Simulation summary

[GFN1-xTB (tight binding)] B1 lead monoselenide: average volume per atom = 26.0 Å³ per atom [expt.: volume 28.67 Å³/atom (298 K, diffraction)]
[PET-OMAD-S (machine-learned potential)] Ga3AlN4 in I-42m: average volume per atom = 11.2 Å³ per atom
[GGA-PBEsol] Al4As3N in P-43m: average volume per atom = 18.9 Å³ per atom
[r²SCAN] rock-salt scandium monosulphide in Fm-3m: average volume per atom = 17.7 Å³ per atom [expt.: volume 17.23 Å³/atom (diffraction)]
[r²SCAN] NbMo3 in P4/mmm: average volume per atom = 16.1 Å³ per atom
[GGA-PBEsol] MoVC2 in P-3m1: average volume per atom = 9.7 Å³ per atom
[PET-OMat-S (machine-learned potential)] lithium zirconium nitride (Li2ZrN2) in P-3m1: average volume per atom = 10.2 Å³ per atom
[GGA-PBEsol] CaF2 in Fm-3m, +3% biaxial strain in the (001) plane: average volume per atom = 13.9 Å³ per atom [expt.: unstrained CaF2 (Fm-3m): volume 13.58 Å³/atom (diffraction)]
[SevenNet-0 (machine-learned potential)] WMoC2 in P-6m2: average volume per atom = 10.5 Å³ per atom
[RPBE+D3] MgZn2O3 in I-4m2, +3% strain applied along the [001] axis: average volume per atom = 12.5 Å³ per atom
[GGA-PBEsol] YAuSn in P63mc: average volume per atom = 22.8 Å³ per atom [expt.: volume 22.87 Å³/atom (diffraction)]
[r²SCAN] B2 CoAl in Pm-3m, at 10 GPa: average volume per atom = 10.7 Å³ per atom
[DFT-LDA] Ba2RuTaO6 in Fm-3m: average volume per atom = 12.8 Å³ per atom
[GGA-PBEsol] MgZnO2 in R3m: average volume per atom = 11.8 Å³ per atom
[GGA-PBEsol] alpha-trimagnesium diantimonide, under 3 GPa: average volume per atom = 24.3 Å³ per atom [expt.: Mg3Sb2 (P-3m1) at ambient pressure: volume 26.18 Å³/atom (diffraction)]
[PBE+D3(BJ)] CdAg in Pm-3m: average volume per atom = 18.4 Å³ per atom [expt.: volume 18.46 Å³/atom (diffraction)]
[RPBE] NaNCO in R3m: average volume per atom = 16.0 Å³ per atom [expt.: volume 13.93 Å³/atom (diffraction)]
[Vashishta (force field)] wurtzite carborundum, under 1.5 GPa: average volume per atom = 10.1 Å³ per atom [expt.: SiC (P63mc) at ambient pressure: volume 10.34 Å³/atom (diffraction)]
[rigid-ion Morse (force field)] rutile tin(IV) oxide, under 4 GPa: average volume per atom = 11.8 Å³ per atom [expt.: SnO2 (P42/mnm) at ambient pressure: volume 11.91 Å³/atom (diffraction)]
[r²SCAN] In in I4/mmm, at 2 GPa (remark: doubtful: it relaxed to a cell whose proportions differ from the given one's by over 8%): average volume per atom = 25.1 Å³ per atom [expt.: In (I4/mmm) at ambient pressure: volume 26.14 Å³/atom (diffraction)]
[PET-MAD-S 1.6 (machine-learned potential)] elemental potassium (K) in Im-3m: average volume per atom = 75.4 Å³ per atom [expt.: volume 75.62 Å³/atom (diffraction)]
[GGA-PBEsol] B3 beryllium selenide, under 6 GPa: average volume per atom = 15.9 Å³ per atom
[DFT-LDA] trimagnesium dibismuthide (Mg3Bi2) in C2/m: average volume per atom = 26.6 Å³ per atom
[r2SCAN+D3(BJ)] 1T-stannic sulfide: average volume per atom = 22.9 Å³ per atom